Calculated properties

Compound; Space group; Case; Method; Remark; Result; measured
monoclinic SrAl₄O₇ (strontium dialuminate); C2/c; In_Al center (site 1 of 2), 1 in 16; r²SCAN+D4; -; "calculated widest gap near the Fermi level 4.258 eV; calculated gap between filled and empty levels 4.258 eV"; SrAl4O7 (C2/c): optical gap = 5.11 eV (powder, doped with 15% Dy3+, combustion synthesis, UV absorption)
B19 TiPt; -; -; r2SCAN meta-GGA; -; "lattice constant a 4.604 Å; lattice constant b 2.758 Å; lattice constant c 4.855 Å; density 13.09 g/cm³; mean distance to the nearest neighbour 2.740 Å; shortest distance between two atoms 2.740 Å"; a = 4.55 Å (powder, X-ray diffraction, on the paper's own axes)
NaYCoWO6; P21; neutral Y-on-W antisite, 40-atom cell; HISS; doubtful; calculated widest gap near the Fermi level 3.441 eV; -
cubic MnRh₂Ga (110) surface; Fm3̄m; 4.2 Å film; PBEsol+SOC; doubtful: it includes the strain energy of another functional's geometry; surface energy 2.1 J/m²; -
MgSiO3 post-perovskite; Cmcm; Lu substituting for Mg, 1 in 6; DFT (PBEsol); -; substitution energy 1.7 eV; -
monoclinic CsRbAg₂S₆; C2; -; TPSS; doubtful: it includes the strain energy of another functional's geometry; energy of mixing from CsAgS3 and RbAgS3 in the C2/c structure 1.136 meV/atom; -
monoclinic CuClI; C2/m; 2D sheet, 1 layer; PBEsol+D3(BJ); -; density of states within about 0.2 eV of the Fermi level 0.770 states/eV per atom; -
tetragonal YNiSiN (100) surface; P4/nmm; 9.0 Å film; mBEEF; doubtful: it includes the strain energy of another functional's geometry; surface energy 1.7 J/m²; -